Calculated properties

Q: What does PET-OMat-S+D3(BJ) (machine-learned potential) give for Ga2B3N4P (Imm2)?
A: The compression modulus is 223 GPa.

Q: What does AM05 give for Sc3C2Cl (P-3m1)?
A: The V/N is 14.7 Å³/atom.

Task: estimate the rev-vdW-DF2 result for GeSi3O8 (P-4m2) (under 3 GPa pressure) (remark: doubtful).
Answer: hole conductivity effective mass (directional harmonic mean) 1.736 m₀

Q: What does GGA-PBEsol give for rocksalt SrSe (Fm-3m) (biaxial ε∥ = +1%, (001) plane)?
A: The lowest zone-centre optic mode frequency (negative when imaginary) is 127.0 1/cm, the average ε∞ is 5.359, the long-wavelength index of refraction (isotropic average) is 2.315 and the optical anisotropy Δn (ne − no) is 0.006.
Experimentally, unstrained SrSe (Fm-3m) has a refractive index of 2.22 (at 589 nm). Experimentally, unstrained SrSe (rock-salt, Fm-3m) has an electronic permittivity of 4.8.

Task: estimate the GGA-PBE result for BaSrZr2O6 (Fm-3m).
Answer: computed min. direct gap 3.312 eV

Q: What does HSE06@PBE give for YTaO4 (P21) (biaxial ε∥ = +2%, (001) plane)?
A: The computed min. direct gap is 5.075 eV.
Experiment gives unstrained YTaO4 (C2/c) a band gap of 5.0 eV (transmittance).

Q: What does rev-vdW-DF2 give for GeY2Sb2Te7 (P3m1)?
A: The hole conductivity effective mass (directional harmonic mean) is 0.365 m₀.

Task: estimate the PET-OMat-S (machine-learned potential) result for MnCo3PbGa3 (R3) (remark: doubtful: it relaxed to a cell whose proportions differ from the given one's by over 8%).
Answer: V/N 14.7 Å³/atom

Task: estimate the r²SCAN result for InAl7 (R-3m).
Answer: computed band-gap energy 0.00 eV

Task: estimate the PET-OMat-S (machine-learned potential) result for HfTiSi4 (Amm2) (+0.75% uniaxial deformation along [100]).
Answer: V/N 15.5 Å³/atom

Q: What does GGA-PBEsol give for Cu4InGa3O8 (P-3m1) (sheared by +0.75% between the [11-20] and [0001] axes)?
A: The conduction-band effective mass is 0.54 m₀.

Q: What does LDA give for hexagonal NiSe (P63/mmc) (-1% biaxial strain in the (11-20) plane)?
A: The unit-cell parameter a is 3.605 Å, the lattice constant c is 4.990 Å, the density ρ is 8.050 g/cm^3, the nearest-neighbor distance averaged over all atoms is 2.420 Å, the minimum distance from Ni to its nearest neighbors is 2.420 Å and the first-shell Ni bond distance (max.) is 2.495 Å.
Measurements on unstrained NiSe (NiAs type (β), P63/mmc) find a = 3.661, c = 5.356 Å (293 K, Ni-rich phase boundary, cooled from 550 °C, X-ray powder diffraction). Measurements on unstrained NiSe (hexagonal, P63/mmc) find a density of 7.2 g/cm³ (298 K).

Task: estimate the GGA-PBEsol result for ZnSiO3 (Imm2) (initial symmetry: Cm (No. 8)).
Answer: lowest zone-centre optic mode frequency (negative when imaginary) 106.3 1/cm, average ε∞ 4.113 and long-wavelength index of refraction (isotropic average) 2.028
When ZnSiO3 (amorphous) is measured, the refractive index is 1.65 (at 589 nm).

Task: estimate the GW (G0W0@PBE) result for HfO2 (Pca21).
Answer: computed band-gap energy 6.02 eV
Measurements on HfO2 (phase not stated) find a band gap of 6.0 eV (gate oxide).

Task: estimate the PET-MAD-S 1.6 (machine-learned potential) result for NbSiC2 (P3m1).
Answer: compression modulus 200 GPa

Q: What does r2SCAN+D3(BJ) give for Na2AgAl3O6 (C2/m) (ordering with C2/m symmetry, 56% of pairs unlike)?
A: The relative energy vs. the C2/m ordering with 67% heteroatomic pairs is -3.910 meV per atom.

Task: estimate the GFN1-xTB (tight binding) result for Mo3ReS8 (Pmm2) (remark: doubtful: it relaxed to a cell whose proportions differ from the given one's by over 8%).
Answer: V/N 17.7 Å³/atom

Task: estimate the GGA-PBEsol result for BaAg2As2 (I4/mmm).
Answer: electronic density of states near the Fermi level (within about 0.2 eV) 0.413 states/eV per atom

Q: What does vdW-DF-cx give for GeBiSbTe4 (I-4m2)?
A: The V/N is 32.7 Å³/atom.

Task: estimate the GGA-PBEsol result for BaPbZr2O6 (Pmm2) (+1% uniaxial strain along [010]).
Answer: unit-cell parameter a 4.159 Å, cell length b 8.408 Å, lattice constant c 4.189 Å, density ρ 7.061 g/cm^3, nearest-neighbor distance averaged over all atoms 2.184 Å and minimum distance from Ba to its nearest neighbors 2.878 Å

Q: What does GGA-PBE give for MoNbVSi6 (P2) (remark: doubtful: the k-mesh, or the interpolation on it, may be too coarse)?
A: The electronic density of states near the Fermi level (within about 0.2 eV) is 0.404 states/eV per atom.

Task: estimate the PBE+rVV10L result for Hf2W2C3 (R-3m).
Answer: computed band-gap energy 0.00 eV

Q: What does rev-vdW-DF2 give for Si5CGe4 (R3m) (+3% uniaxial strain along [1-100])?
A: The computed band-gap energy is 0.00 eV.

Q: What does GGA-PBEsol give for Zr4TiN5 (C2/m) (biaxial ε∥ = +3%, (001) plane)?
A: The computed band-gap energy is 0.00 eV.

Q: What does GFN1-xTB (tight binding) give for GeSi3 (Fmm2) (biaxial ε∥ = -1%, (100) plane) (remark: doubtful: the gap is so narrow that the bands may be crossed or inverted)?
A: The computed min. direct gap is 0.127 eV.

Task: estimate the GGA-PBEsol result for Ta2NbRu3 (P4/mmm).
Answer: unit-cell parameter a 3.040 Å, lattice constant c 10.12 Å, density ρ 13.46 g/cm^3, nearest-neighbor distance averaged over all atoms 2.685 Å, minimum distance from Ru to its nearest neighbors 2.636 Å and first-shell Ru bond distance (max.) 3.206 Å

Q: What does rSCAN give for a 2D slab of HfSeTe?
A: The computed band-gap energy is 0.29 eV.

Q: What does PBE+D3 give for Ga2SeS (P63mc) (-2% uniaxial deformation along [1-100])?
A: The V/N is 23.6 Å³/atom.

Q: What does rev-vdW-DF2 give for Ge4SSe3 (Pmc21) (under uniaxial strain of -3% in the [100] direction, other dimensions fixed)?
A: The nearest-neighbor distance averaged over all atoms is 2.514 Å, the minimum distance from Se to its nearest neighbors is 2.566 Å and the first-shell Se bond distance (max.) is 2.613 Å.

Q: What does GW (G0W0@PBEsol) give for WMoS2Se2 (R3m) (at 3 GPa)?
A: The computed min. direct gap is 2.045 eV.
When WMoS2Se2 (alloy, P63/mmc) is measured, the optical gap is 1.74 eV (nanostructure, UV-Vis absorbance).

Q: What does PBE+D3(BJ) give for GePtS2Se2 (P3m1) (biaxial ε∥ = -3%, (0001) plane)?
A: The strain component in the direction normal to (0001) is 4.813 %.

Task: estimate the GGA-PBEsol result for Co2PtAl (Pmmm) (biaxial ε∥ = +0.8%, (100) plane).
Answer: electronic density of states near the Fermi level (within about 0.2 eV) 1.188 states/eV per atom, Fermi-surface average of vF 2.294 10⁵ m/s, spin polarization P close to the Fermi level -64.03 %, largest single-site spin moment (m_max) 1.160 μB, strain energy Es 2.074 meV per atom and mean biaxial stress (tension positive) 3.410 GPa